Calculated properties

WNbO4 [P21/c], [010], [001] shear strain component = +3% | PBE | mean density of states in a window of roughly ±0.4 eV centred on E_F 0.934 states/eV per atom | ΔE vs. the undeformed cell 1.424 meV per atom | σ_shear 1.492 GPa
HgZnSSe [Pmm2], (001)-plane biaxial strain: -1.5% | PBEsol (remark: doubtful: the gap is so narrow that the bands may be crossed or inverted) | calculated electronic band gap 0.0 eV
KBSi2O6 [P212121], -1.5% uniaxial strain along [001] | PET-OMat-S+D3(BJ) (machine-learned potential) | mean atomic volume 12 Å3/atom [experiment: unstrained KBSi2O6 (P212121): volume = 12.23 Å³/atom (diffraction)]
hafnium monosilicide [Cmmm], lattice fixed to that of TiSi | LDA | mean density of states in a window of roughly ±0.2 eV centred on E_F 0.306 states/eV per atom
Sb2B3As5 [Fmm2], at 0.5 GPa | LDA | mean atomic volume 19 Å3/atom
4H-SnS2 [P63mc], +0.8% biaxial strain in the (0001) plane | PBE+D3(BJ) | cell parameter a 3.698 Å | cell length c 11.58 Å | density ρ 4.428 g/cm^3 | ⟨d_NN⟩ 2.591 Å | distance from sulfur to the closest atom in its first coordination shell 2.590 Å | longest S bond length in the first coordination shell 2.592 Å [experiment: unstrained SnS2 (P-3m1): density = 4.47 g/cm³; unstrained SnS2 (berndtite-4H, P63mc): a = 3.65, c = 11.8 Å]
Co2CaO4 [Fd-3m] | r2SCAN | mean atomic volume 11 Å3/atom
rock-salt vanadium carbide [Fm-3m], (001)-plane biaxial strain: -1% | rev-vdW-DF2 | mean atomic volume 9 Å3/atom [experiment: unstrained VC (Fm-3m): volume = 9.14 Å³/atom (diffraction)]
ordered Sn0.125Si0.875C [Pm], (001)-plane biaxial strain: -1.5% | GFN1-xTB (tight binding) | mean atomic volume 11 Å3/atom
GaInAsSb [R3m], (0001)-plane biaxial strain: -1% | PBE | mean density of states in a window of roughly ±0.2 eV centred on E_F 0.124 states/eV per atom | ΔE vs. the undeformed cell 1.737 meV per atom | half-trace of the in-plane stress tensor (compression negative) -0.899 GPa
tetragonal tungsten trioxide [P4/nmm] | MACE-MPA-0 (machine-learned potential) | compression modulus 174 GPa [experiment: WO3 (P21/c): bulk modulus = 27 GPa]
ordered GaP0.5Sb0.5 [P-4m2] | PBEsol (remark: doubtful: the gap is so narrow that the bands may be crossed or inverted) | calculated smallest direct gap 0.088 eV
Cu2Co [I4/mmm], (110)-plane biaxial strain: +2% | MACE-MPA-0 (machine-learned potential) | mean atomic volume 12 Å3/atom
Pt3Te2, sheet, +1% biaxial strain in its plane | PBEsol+SOC (remark: doubtful) | mean density of states in a window of roughly ±0.2 eV centred on E_F 0.386 states/eV per atom
HfSSe [P3m1], +1.5% axial strain along [1-100] at fixed cross-section | rev-vdW-DF2 | calculated electronic band gap 0.7 eV
FeCrBr6, 2D form, isotropic in-plane strain of -1.6% | PBE (remark: not the ground state) | electron affinity 6.0 eV
Sn3Ge2SiN8 [Pm], (001)-plane biaxial strain: +2% | PBE0@PBE | calculated electronic band gap 2.9 eV
AgNb2LiO6 [R32] | GLLB-SC | calculated smallest direct gap 3.489 eV
Ni2Fe [I4/mmm] | CHGNet 0.3.0 (machine-learned potential) | lowest zone-centre optic mode frequency (negative when imaginary) 117.2 cm^-1
alpha-Hg2MoO4 [C2/c], +2.4% uniaxial strain along [001], other dimensions held | r2SCAN+rVV10 | ⟨d_NN⟩ 1.919 Å | distance from oxygen to the closest atom in its first coordination shell 1.748 Å | longest O bond length in the first coordination shell 1.907 Å
HfZrCN [P2/m], -1.5% uniaxial strain along [001] | PBEsol | longest N bond length in the first coordination shell 2.302 Å | average lateral strain 0.346 %
GeSi2 [P-3m1] | AM05 | directional harmonic mean hole mass ⟨1/m_h*⟩⁻¹ 0.179 m_0
Sb2S3 [R-3m] | PET-OMat-S+D3(BJ) (machine-learned potential) | lowest zone-centre optic mode frequency (negative when imaginary) 52.72 cm^-1
wurtzite boron nitride | r2SCAN | directional harmonic mean hole mass ⟨1/m_h*⟩⁻¹ 0.666 m_0
InScY2N4 [I4/mmm], (110)-plane biaxial strain: -2% | PET-OMAD-S+D3(BJ) (machine-learned potential) | ΔE vs. the undeformed cell 12.23 meV per atom | half-trace of the in-plane stress tensor (compression negative) -7.796 GPa
PbSO4 [Pmn21] | PBE | electron effective mass m* 0.80 m_0
ordered Si0.5Ge0.5 [P-6m2] | PET-OMat-S (machine-learned potential) | lowest zone-centre optic mode frequency (negative when imaginary) 51.61 cm^-1
ZnMg5O6 [Cmmm], external pressure of 8 GPa | PBEsol+D3(BJ) | electron effective mass m* 0.33 m_0
Fe3MnPtNi [P4mm] | r2SCAN | net magnetic moment μ 2.1 μ_B/atom
cubic perovskite cesium calcium fluoride | PBE | mean atomic volume 20 Å3/atom
alpha-LiAlO2 [R-3m], +1.2% biaxial strain in the (0001) plane | rigid-ion Morse (force field) | ΔE vs. the undeformed cell 3.624 meV per atom | half-trace of the in-plane stress tensor (compression negative) 5.967 GPa
Tl2HCl [P4/mbm] | PBE | cell parameter a 7.524 Å | cell length c 3.644 Å | density ρ 7.168 g/cm^3 | ⟨d_NN⟩ 2.766 Å